DFT results

Calculations on ordered PbS0.2Se0.8 [Immm, no. 71] (+1.2% uniaxial strain along [001]) with mBJ yield a hole mass (harmonic mean over directions) of 0.172 m_e.
With GFN1-xTB (tight binding), we obtain for Sn5Ge4Si [Cm] (+2% uniaxial strain along [010]) a volume of 28 Å³ per atom.
Calculations on L12 Ni3Fe [Pm-3m] with PW91 yield a volume of 11 Å³ per atom. Measurements on it find a volume of 11.14 Å³/atom (diffraction).
With r²SCAN, we obtain for B20 manganese monosilicide (+1.6% uniaxial strain along [111]) (remark: doubtful: the run may have ended in a false, metastable or unconverged electronic or spin state) a net magnetic moment of 1.0 μB per atom. As measured, unstrained MnSi (B20, P213) has a saturation moment per atom of 0.2 μB (spontaneous moment per Mn; helimagnetic in zero field).
Calculations on ordered Sn0.3Si0.2Ge0.5 [R3m, no. 160] (+1.6% uniaxial strain along [0001]) with PBE yield a lattice constant a of 4.207 Å, a lattice constant c of 52.77 Å, a density of 4.777 g/cm³, a mean distance to the nearest neighbour of 2.553 Å, a shortest distance from Si to its first shell of neighbours of 2.459 Å and a longest distance from Si to its first shell of neighbours of 2.660 Å.
Calculations on CdHgV2O7 [Ima2, no. 46] with PBE+U yield a net magnetic moment of 0.0 μB per atom.
With PBEsol, we obtain for BaHgF4 [R-3m, no. 166] a volume of 17 Å³ per atom.
With LAK, we obtain for Ba2TiVO6 [P4/mmm, no. 123] a computed band gap of 0.0 eV.